formula, space group, system, method, calculated band gap [eV], expt.
Ba2Au6SiGe, P4mm, at 6 GPa, DFT (PBEsol), 0.0, -
ScHf5, Cm, at 1 GPa, DFT (r2SCAN), 0.0, -
Co3B, I-42m, -, hybrid DFT (HSE06), 0.0, "Co3B (Pnma): band gap = 0 eV (a metal, no gap)"
CdCrF6, R-3, -, hybrid DFT (HSE06), 3.2, -
Co2PtCu4, Imm2, -, DFT (r2SCAN), 0.0, -
hcp Ar, P6_3/mmc, at 2 GPa, DFT (LDA), 8.7, Ar (Fm-3m) at ambient pressure: band gap = 14.15 eV
Au2Cu3, R-3m, -, DFT (r2SCAN), 0.0, -
CdCoF5, Immm, spins alternating (001) planes, DFT (r2SCAN), 0.8, -
Sc2H2FBr3, P3m1, +2.25% shear strain between [11-20] and [0001], GW (G₀W₀@r2SCAN), 4.9, -
HgAsSb, P4/nmm, -, hybrid DFT (HSE06), 0.0, -
C2H6Cd, P21/c, -, rVV10, 3.5, -
Pd7Ge, Fm-3m, +2.4% biaxial strain in the (001) plane, WC, 0.0, -
MgCdHg4Zn2Te8, Cm, -, DFT (LDA), 0.0, -
boron subarsenide (B6As), -, -, HSE06@PBE, 3.4, "band gap = 3.47 eV (0 K, photoluminescence at 8-294 K)"
Ag6InSb, I4/mmm, -, hybrid DFT (HSE06), 0.0, -
ZrPdNiAl, P-6m2, -, DFT (PBEsol), 0.0, -